SrMgIr (Pnma, no. 62); DFT-r2SCAN; modulus of the magnesium nuclear quadrupole coupling e²Qq/h: 1.34 MHz; highest nuclear quadrupole resonance frequency of magnesium: 0.368 MHz
Ni2In-type EuH2; DFT-r2SCAN; slope of ln(magnetic moment) vs. ln(volume): 0.01; inverse volume compressibility: 47.9 GPa; vs measured: EuH2 (Pnma): bulk modulus = 39.9 GPa (powder, compression in helium)
Mo(PO4)F (C2/m, no. 12); r²SCAN+U; volume: 13.1 Å^3/atom
CsY5Te8 (C2/m, no. 12); r²SCAN+rVV10; computed direct gap Eg^dir: 1.38 eV; computed band gap in the presence of spin-orbit coupling: 0.97 eV